Computed values

PtSSe (C2/m) ((001)-plane biaxial strain: -2.4%, cell clamped out of plane) was studied in r²SCAN+rVV10 (remark: doubtful), where its near-Fermi-level density of states (DOS, window half-width ≈ 0.2 eV) equals 0.120 states/eV per atom. Ga2NP (P-6m2) was studied in PET-OMAD-S+D3(BJ) (machine-learned potential) (remark: doubtful: it relaxed to a cell whose proportions differ from the given one's by over 8%), where its heat of formation equals 0.35 eV atom⁻¹. Within rSCAN, RhCo (Pm-3m) is found to have a near-Fermi-level density of states (DOS, window half-width ≈ 0.2 eV) of 0.699 states/eV per atom, an avg. Fermi velocity vF of 5.088 10⁵ m/s, a spin polarization near the Fermi level of -76.56 % and a maximum spin magnetic moment on a single atom of 2.275 Bohr magnetons. Zn2NaGe2 (I4/mmm) (uniaxial [001] strain of +1%) was studied in PBE+D3(BJ), where its cell volume per atom equals 19.1 A^3/atom. A sheet of ZrS2 was studied in PET-OMat-S (machine-learned potential), where its heat of formation equals -1.56 eV atom⁻¹. Within DFT-PBE, In2Sc2YN5 (R3m) (uniaxial [1-100] strain of -0.75%) is found to have a strain energy of 0.729 meV atom⁻¹ and a σ_uniaxial (tensile > 0) of -2.322 GPa. half-Heusler ScAuSn (F-43m) (+1.5% uniaxial strain along [001]) was studied in RPBE, where its lowest zone-center optical phonon frequency (negative if imaginary) equals 138.6 cm⁻¹. SnHfSr2O6 (P4/mmm) was studied in DFT-PBEsol, where its calculated density equals 6.936 g/cc, its average nearest-neighbor distance equals 2.201 Å, its unit-cell edge length a equals 4.093 Å, its unit-cell parameter c equals 8.125 Å and its average nearest-neighbor distance at the 12-coordinate Sr site equals 2.887 Å. Within DFT-PBEsol, PtLi2F6 (P4_2/mnm) ((001) in-plane biaxial strain of +2%) is found to have an εs of 6.4. Within DFT-PBEsol, B2AsSb (P3m1) ((0001) in-plane biaxial strain of -0.8%) is found to have a cell volume per atom of 15.5 A^3/atom. Within DFT-r2SCAN, A15 SnTa3 is found to have a cell volume per atom of 18.6 A^3/atom. Experimentally, it has a volume of 18.36 Å³/atom (diffraction). Within PBEsol0, Ge3Si7 (Imm2) (at 2 GPa) is found to have a calculated minimum direct band gap of 1.544 eV. TiGe (P6_3/mmc) was studied in PET-MAD-S 1.6 (machine-learned potential), where its heat of formation equals -0.46 eV atom⁻¹. Within DFT-PBEsol, B3AlIn2N6 (P31m) is found to have a heat of formation of -0.28 eV atom⁻¹. TaHfSe4 (P2/m) ((100) in-plane biaxial strain of -1.2%) was studied in PBE+D3(BJ), where its longest Se bond length in the first coordination shell equals 2.645 Å and its lattice strain Δd/d0 of the (100) planes equals 0.490 %. rock salt HfN was studied in revTPSS, where its heat of formation equals -1.86 eV atom⁻¹. Experiment gives it a formation enthalpy of -369.4 kJ/mol, or -1.914 eV/atom (NaCl type). ordered NiGe0.5Si0.5 (Pmn2_1) ((010) in-plane biaxial strain of -1%) was studied in DFT-PBE, where its cell volume per atom equals 12.9 A^3/atom. α-Mg3Sb2 ((10-10) in-plane biaxial strain of -1%) was studied in SevenNet-0+D3(BJ) (machine-learned potential), where its strain energy equals 0.909 meV atom⁻¹ and its mean biaxial stress (tension positive) equals -0.575 GPa. Within GFN1-xTB (tight binding), VMo2WS8 (Pmm2) is found to have a calculated electronic band gap of 0.00 eV. Within DFT-r2SCAN, Au2LiSb2 (I4/mmm) (P = 1 GPa) is found to have a near-Fermi-level density of states (DOS, window half-width ≈ 0.2 eV) of 0.228 states/eV per atom. Within DFT-PBEsol, Hf3NbO8 (Amm2) is found to have a unit-cell edge length a of 3.550 Å, a b lattice parameter of 7.091 Å, a unit-cell parameter c of 10.18 Å, a calculated density of 9.802 g/cc, an average nearest-neighbor distance of 2.048 Å and a smallest first-neighbour distance of hafnium of 2.047 Å. Within DFT-PBE, Mn2Rh2SbBi3 (Pm) is found to have a near-Fermi-level density of states (DOS, window half-width ≈ 0.4 eV) of 0.527 states/eV per atom and a maximum spin magnetic moment on a single atom of 3.697 Bohr magnetons. InB3N4 (P-6m2) was studied in MACE-MPA-0 (machine-learned potential) (remark: doubtful: it includes the strain energy of another functional's geometry), where its heat of formation equals 0.95 eV atom⁻¹. Within DFT-PBEsol, LaSr (Pm-3m) is found to have a calculated density of 4.482 g/cc, an average nearest-neighbor distance of 3.792 Å, a unit-cell edge length a of 4.378 Å and a d_min(La–any atom) of 3.792 Å.